2H-WSe2, +2.25% [11-20]/[1-100] shear strain by GFN1-xTB (tight binding) (remark: doubtful) -> me* 0.58 mₑ
rhombohedral V2CAs2 (R-3m, rhombohedral), (0001) plane strained biaxially by +0.75% by r²SCAN+D3(BJ) -> theoretical E_gap 0.00 eV
cubic RbKNaCuF6 (F-43m, cubic) by GGA-PBEsol -> heat of formation -2.29 eV per atom
CrCo3 (Pmmm) by RPA@PBEsol (remark: doubtful: it includes the strain energy of another functional's geometry) -> heat of formation 0.13 eV per atom
C15 NbCo2 (Fd-3m, cubic) by HSE12 -> bulk modulus K 249 GPa
orthorhombic ScInGe (scandium indium germanide) (Cmcm, orthorhombic) by PET-OMat-S (machine-learned potential) -> cell volume per atom 21.1 Å3/atom
trigonal K2RuCl6 (potassium ruthenium chloride) (P-3m1, trigonal) by HSE -> magnetic moment 0.22 μ_B/atom
orthorhombic Hg6Se4TeS (C222, orthorhombic) by Stillinger-Weber (force field) -> cell volume per atom 28.5 Å3/atom
monoclinic ZrVS3Se (Pm, monoclinic), +1.5% [010] uniaxial strain, lateral dimensions fixed by rVV10 -> average distance from each atom to its closest neighbor 2.472 angstrom, minimum first-shell coordination distance d_min of V 2.432 angstrom, maximum first-shell V–neighbour separation r_max 2.536 angstrom
tetragonal CdHgTiSe4 (cadmium mercury titanium selenide) (I-4, tetragonal) by PET-MAD-S 1.6 (machine-learned potential) -> bulk modulus K 28 GPa
monoclinic WMoP2As2 (Cm, monoclinic), (010) plane strained biaxially by +2.25% by r²SCAN -> cell volume per atom 16.4 Å3/atom
orthorhombic MoWGe4 (molybdenum tungsten germanide) (Cmmm, orthorhombic), under 4 GPa pressure by MACE-MPA-0 (machine-learned potential) -> cell volume per atom 15.2 Å3/atom
trigonal Y-Pt-Cd compound Y3PtCd2 (P-3m1, trigonal) by LAK (remark: doubtful: it includes the strain energy of another functional's geometry) -> heat of formation -0.63 eV per atom
monoclinic Mg2Al2ZnS6 (magnesium aluminum zinc sulfide) (C2/m, monoclinic) by HSE -> theoretical smallest direct gap 2.875 eV
orthorhombic TaGe2 (tantalum germanide) (Pnma, orthorhombic) by HSE12 -> cell volume per atom 16.7 Å3/atom; vs experiment: TaGe2 (P6222): volume = 15.79 Å³/atom (diffraction)
triclinic As4SO7 (P-1, triclinic), under 1.5 GPa pressure by sX-LDA -> theoretical E_gap 3.48 eV